Volume: calculated and measured

C4H4BaO6 (P21/c)
- calculated, r2SCAN+rVV10: 9.92 Å³/atom
- lab: 10.17 Å³/atom (298 K, diffraction)

Li2Ca (Fd-3m)
- calculated, HSE06: 28.62 Å³/atom
- calculated, PET-OMat-S (machine-learned potential): 27.69 Å³/atom
- calculated, PBEsol: 27.18 Å³/atom
- calculated, LDA: 25.6 Å³/atom
- calculated, PET-MAD-S 1.6 (machine-learned potential): 28.53 Å³/atom
- calculated, MACE-MPA-0 (machine-learned potential): 28.27 Å³/atom
- calculated, r²SCAN: 28.48 Å³/atom
- calculated, AM05: 27.44 Å³/atom
- lab: 28.94 Å³/atom (diffraction)

Na2Mn2(C2O4)(SO3)2·2H2O (C2/c)
- calculated, r2SCAN+U+rVV10: 11.5 Å³/atom
- lab: 11.71 Å³/atom (296 K, diffraction)

cubic CoZrF6
- calculated, PBE: 16.8 Å³/atom
- calculated, r2SCAN+rVV10: 16.18 Å³/atom
- calculated, MACE-MPA-0 (machine-learned potential): 17.09 Å³/atom
- calculated, PBEsol: 16.15 Å³/atom
- calculated, LDA: 15.5 Å³/atom
- calculated, r²SCAN: 16.41 Å³/atom
- calculated, PET-OMat-S (machine-learned potential): 16.86 Å³/atom
- lab: 15.93 Å³/atom (diffraction)

Gd3Ni6Al2 (Im-3m)
- calculated, r²SCAN: 16.1 Å³/atom
- calculated, PBE+U: 16.41 Å³/atom
- lab: 16.43 Å³/atom (diffraction)

Cs2MnTe2 (Ibam)
- calculated, r²SCAN: 44.27 Å³/atom
- calculated, MACE-MPA-0 (machine-learned potential): 44.86 Å³/atom
- calculated, PBEsol: 42.01 Å³/atom
- calculated, r2SCAN+rVV10: 42.77 Å³/atom
- calculated, PBE: 44.49 Å³/atom
- lab: 43.20 Å³/atom (diffraction)

C6HN2OS4 (Fdd2)
- calculated, r2SCAN+rVV10: 13.46 Å³/atom
- lab: 15.56 Å³/atom (296 K, diffraction)

Cs4Mg3F10 (Cmce)
- calculated, r²SCAN: 17.88 Å³/atom
- lab: 17.97 Å³/atom (293 K, diffraction)

Ba5Cd2Sb4O2 (C2/m)
- calculated, PBE: 30.59 Å³/atom
- calculated, r2SCAN+rVV10: 29.48 Å³/atom
- calculated, r²SCAN: 30.15 Å³/atom
- lab: 29.47 Å³/atom (200 K, diffraction)

RbAu(IO3)4 (C2)
- calculated, MACE-MPA-0 (machine-learned potential): 18.39 Å³/atom
- calculated, HSE06: 17.39 Å³/atom
- calculated, r2SCAN+rVV10: 15.83 Å³/atom
- calculated, r²SCAN: 16.72 Å³/atom
- calculated, PBEsol: 16.04 Å³/atom
- calculated, PBE: 18.52 Å³/atom
- lab: 16.34 Å³/atom (293 K, diffraction)

Ce2Ni7-type Th2Co7
- calculated, r²SCAN: 14.73 Å³/atom
- lab: 14.98 Å³/atom (diffraction)

C5H8N4O6 (P-1)
- calculated, r2SCAN+rVV10: 8.94 Å³/atom
- lab: 9.57 Å³/atom (150 K, diffraction)